First-principles data

When Ta<sub>4</sub>BP (I422, tetragonal) is calculated with revTPSS, the density of states within about 0.4 eV of the Fermi energy is 0.468 states/eV per atom.
We ran hybrid DFT (HSE06) on the (11-20) surface of HgSbAs (P3m1) (21.8 Å film) and found that its electron work function is 4.23 eV.
We ran DFT (PBEsol) on Ba<sub>2</sub>CaSnTe<sub>4</sub> (P2/m, monoclinic) and found that its harmonic average of the effective mass of holes over crystal directions is 0.625 m0.
When substitutional Pb on the Ga site (Pb<sub>Ga</sub>) in Hf<sub>4</sub>FeGa (P4/mcc, tetragonal) (1 in 4) is calculated with r2SCAN+rVV10, the density of states within about 0.4 eV of the Fermi energy is 0.936 states/eV per atom.
We ran SCAN+rVV10 on the (010) facet of ordered BaSe<sub>0.5</sub>Te<sub>0.5</sub> (Pmmn, orthorhombic) (13.5 Å film) and found that its conduction band minimum below the vacuum level is 2.41 eV.
When a neutral Ti vacancy (4-fold site) in Ti6GeSi2 (P31m) (54-atom cell, from the pure elements) is calculated with DFT (r2SCAN), the E<sub>form</sub> is 2.58 eV.
We ran rVV10 on a free-standing 2D crystal of GaSF (Pnnm, orthorhombic) (1 layer) and found that its ionisation energy is 8.50 eV.
We ran PET-OMat-S (machine-learned potential) on K<sub>2</sub>SnSeTe (P2<sub>1</sub>/m, monoclinic) and found that its bulk modulus B is 12 GPa.
We ran optPBE-vdW on a neutral Pd vacancy (V<sub>Pd</sub>) in CaPd<sub>2</sub>Ag<sub>4</sub> (I4/mmm, tetragonal) (28-atom cell, from the pure elements) and found that its E<sub>form</sub> is 1.34 eV.
We ran HSEsol+SOC on the (010) facet of cadmium(II) sulfide (Pmmn, orthorhombic) (6.4 Å film) and found that its calculated band-gap energy is 2.60 eV. As measured, bulk CdS (phase not stated) has a band gap of 2.4 eV (direct, bulk).
We ran DFT (r2SCAN) on FeCo4Pd2Pt3 (Pmm2) and found that its calculated band-gap energy is 0.00 eV.
We ran DFT (PBEsol) on the (10-11) facet of alpha-quartz germanium oxide (13.8 Å film) and found that its conduction band minimum below the vacuum level is 7.09 eV.
When Rb<sub>2</sub>AuBr<sub>4</sub> (P4/mmm, tetragonal) is calculated with DFT (PBEsol), the elastic stiffness constant C<sub>33</sub> is 18.85 GPa, the elastic stiffness constant C<sub>44</sub> is 6.93 GPa, the maximum zone-centre phonon frequency ω<sub>max</sub> of the modelled cell is 185.4 cm⁻¹, the Hill-averaged Poisson ratio is 0.266, the v<sub>L</sub> (polycrystal) is 2.090 km/s and the transverse sound velocity v<sub>t</sub> of the polycrystalline aggregate is 1.181 km/s.
We ran r2SCAN+SOC on a neutral Bi self-interstitial (Bi<sub>i</sub>) in La<sub>4</sub>BiAsSe<sub>2</sub> (P2/m, monoclinic) (32-atom cell, from the pure elements) (remark: doubtful: it includes the strain energy of another functional's geometry) and found that its E<sub>form</sub> is 3.08 eV.
When SbAs<sub>2</sub>Se<sub>6</sub> (C2/c, monoclinic) is calculated with vdW-DF3-opt2 (remark: doubtful: it includes the strain energy of another functional's geometry), the ΔH<sub>f</sub> is -0.04 eV/atom.
We ran DFT (LDA) on the (100) facet of CaLa<sub>2</sub>Ni<sub>2</sub> (Cmmm, orthorhombic) (8.3 Å film) and found that its density of states within about 0.2 eV of the Fermi energy is 0.999 states/eV per atom.
When substitutional Sn on the Al site (Sn<sub>Al</sub>) in CdAlAsSe (R3m, rhombohedral) (1 in 7) is calculated with LAK (remark: doubtful: it includes the strain energy of another functional's geometry), the substitutional energy is 1.88 eV.
We ran MACE-MPA-0 (machine-learned potential) on Zn substituting for Al (12-fold site) in ScMn4Al8 (C2/m) (1 in 16) and found that its substitutional energy is 0.53 eV.
We ran PBEsol+D3(BJ) on the (010) facet of BaSiTe<sub>3</sub> (P-1, triclinic) (7.7 Å film) and found that its conduction band minimum below the vacuum level is 3.74 eV.
When the (001) facet of Ag<sub>2</sub>ClF<sub>2</sub> (Fddd, orthorhombic) (7.1 Å film) is calculated with DFT (r2SCAN), the nearest-neighbor distance averaged over all atoms is 2.234 Å, the distance between the top and bottom atomic planes of the slab is 6.411 Å and the shortest interatomic distance is 2.104 Å.
We ran LAK on the (110) surface of LiCl (F-43m) (15.4 Å film) and found that its ionisation energy is 8.02 eV.
When CsScS<sub>2</sub> (P6<sub>3</sub>/mmc, hexagonal) is calculated with PET-OMAD-S (machine-learned potential), the elastic stiffness constant C<sub>44</sub> is 27.95 GPa, the Hill-averaged Poisson ratio is 0.253, the v<sub>L</sub> (polycrystal) is 4.704 km/s, the transverse sound velocity v<sub>t</sub> of the polycrystalline aggregate is 2.706 km/s and the elastic Debye temperature θ<sub>D</sub> is 307.0 K.
When the (0001) surface of BaPb3 (R-3m) (5.7 Å film) is calculated with DFT (PBEsol), the calculated band-gap energy is 0.00 eV. Experiment gives bulk BaPb3 (R-3m) a band gap of 0 eV (a metal, no gap).
When the (11-20) facet of ordered In<sub>0.75</sub>Ga<sub>0.25</sub>As (P3m1, trigonal) (10.5 Å film) is calculated with rev-vdW-DF2 (remark: doubtful: it includes the strain energy of another functional's geometry), the surface energy is 0.50 J/m².
When the (11-20) facet of Ga<sub>3</sub>B<sub>2</sub>P<sub>3</sub>Sb<sub>2</sub> (R3m, rhombohedral) (5.6 Å film) is calculated with MACE-MPA-0 (machine-learned potential), the surface energy is 0.34 J/m².
When the neutral H interstitial (H<sub>i</sub>) in Nb<sub>3</sub>Ru (Fm-3m, cubic) (32-atom cell, from the pure elements) is calculated with MS0 (remark: doubtful: it includes the strain energy of another functional's geometry), the E<sub>form</sub> is 0.07 eV.
When the (010) facet of La<sub>3</sub>Al<sub>2</sub>Sn<sub>2</sub> (Immm, orthorhombic) (4.6 Å film) is calculated with hybrid DFT (HSE06) (remark: doubtful: it includes the strain energy of another functional's geometry), the surface energy is 1.12 J/m².
When the (100) facet of Y<sub>2</sub>ZrP<sub>3</sub> (I4/mmm, tetragonal) (9.7 Å film) is calculated with DFT (LDA), the calculated band-gap energy is 0.00 eV.
When In substituting for Au in Au2Bi3 (P63/mmc) (1 in 12) is calculated with SG4, the density of states within about 0.4 eV of the Fermi energy is 0.381 states/eV per atom.
When a neutral Ba vacancy (V<sub>Ba</sub>) in Ba<sub>2</sub>OsH<sub>6</sub> (Fm-3m, cubic) (36-atom cell) is calculated with DFT (r2SCAN), the total magnetization of the cell is 2 μ_B and the highest spin magnetic moment among all atomic sites is 0.495 μ_B.
We ran DFT (PBEsol) on Co<sub>2</sub>MoSi<sub>3</sub> (R3m, rhombohedral) and found that its lattice constant a is 3.804 Å, its c-axis lattice parameter is 18.96 Å, its density ρ is 6.250 g/cm3, its nearest-neighbor distance averaged over all atoms is 2.320 Å and its shortest interatomic distance is 2.304 Å.
When Bi<sub>4</sub>Sb<sub>2</sub>Se<sub>4</sub>Te<sub>5</sub> (Cm, monoclinic) is calculated with r2SCAN+D3(BJ), the volume per atom is 31.8 Å³ per atom.